First-principles data

orthorhombic barium lead oxide, under biaxial strain of +0.8% in the (001) plane by DFT-PBEsol -> V/N 16.2 Å^3/atom [measured: unstrained BaPbO3 (Imma): volume = 15.44 Å³/atom (diffraction)]
alpha-elemental tin by SCAN -> V/N 35.0 Å^3/atom [measured: volume = 34.19 Å³/atom (diffraction)]
W4Se7Te (Cm), under biaxial strain of -2.4% in the (100) plane by GFN1-xTB (tight binding) -> V/N 18.1 Å^3/atom
w-boron nitride, under biaxial strain of +1.6% in the (11-20) plane by vdW-DF-cx -> V/N 6.1 Å^3/atom [measured: unstrained BN (F-43m): volume = 5.91 Å³/atom (diffraction)]
LiTl2Bi3Se6 (C2/m), under biaxial strain of -1.5% in the (010) plane by PET-OMat-S (machine-learned potential) -> V/N 28.3 Å^3/atom
NbRuCo (Imma), +2% biaxial strain in the (100) plane by PET-OMat-S (machine-learned potential) -> V/N 14.5 Å^3/atom
WNb3 (P4/mmm), under biaxial strain of +0.8% in the (100) plane by DFT-PBEsol -> V/N 17.0 Å^3/atom
Zn4Te3S (Cc), P1 order with 42% unlike pairs by DFT-PBEsol -> V/N 25.4 Å^3/atom
rock-salt niobium(IV) carbide by DFT-PBE -> V/N 11.2 Å^3/atom [measured: volume = 11.16 Å³/atom (diffraction)]
scandium chromite (R3c), AFM, alternating (10-10) planes by DFT-PBE -> V/N 10.7 Å^3/atom
Ge2Si3 (R-3m) by GFN1-xTB (tight binding) -> V/N 22.8 Å^3/atom
tungsten(IV) sulfide (P-3m1), pressurized to 3 GPa by vdW-DF -> V/N 18.6 Å^3/atom [measured: WS2 (R3m) at ambient pressure: volume = 17.74 Å³/atom (diffraction)]